NbRh3 in Pm-3m, at 7.5 GPa
functional: r²SCAN
density of states within about 0.2 eV of the Fermi level: 0.511 states/eV per atom
mean Fermi velocity: 5.643 10⁵ m/s

LaYN$_{2}$ in P4/mmm, in the YLuN$_{2}$ lattice
functional: LAK
density of states within about 0.2 eV of the Fermi level: 0.122 states/eV per atom

AlB$_{3}$N$_{4}$ in Pmm2, at a pressure of 1.5 GPa
functional: HSE06@PBE
calculated smallest direct gap: 4.210 eV

GeSe2 in Pa-3
functional: rev-vdW-DF2
energy relative to the Fdd2 structure: 98.88 meV/atom

ordered WS$_{0.5}$Se$_{1.5}$, freestanding sheet, ε$_{yy}$ = +3%, other strain components zero, y in-plane and ⊥ shortest lattice vector
functional: GGA-PBEsol
remark: doubtful
electron affinity: 3.74 eV

NbVO$_{4}$ in Pc, (001) biaxial strain, ε = -0.8%
functional: GGA-PBEsol
magnetic moment: 0.33 μB/atom

AlFeBO$_{4}$ in Pnma
functional: PBE+U
magnetic moment: 0.00 μB/atom

Ta4MoS8 in P-3m1
functional: PBE+D3(BJ)
volume: 17.2 Å³/atom

TiGe in P6$_{3}$/mmc, relaxed from the NiAs structure type
functional: GGA-PBEsol
volume: 17.4 Å³/atom

ordered MoSe$_{1.5}$Te$_{0.5}$ in P3m1, +1.6% (0001) biaxial strain, out-of-plane dimension fixed
functional: HSE06@PBE
calculated band gap: 1.07 eV
measured: MoSe1.5Te0.5 (alloy, P63/mmc): optical gap 1.42 eV (1 layer, photoluminescence peak)

Ge$_{2}$Sb$_{4}$SeTe$_{7}$ in Cm, under uniaxial strain of -2.4% in the [010] direction
functional: r²SCAN+rVV10
energy relative to the unstrained cell: 3.463 meV/atom
uniaxial stress, positive in tension: -1.536 GPa

Sn$_{2}$RuGd$_{2}$ in C2/m
functional: PBE+U
magnetic moment: 2.93 μB/atom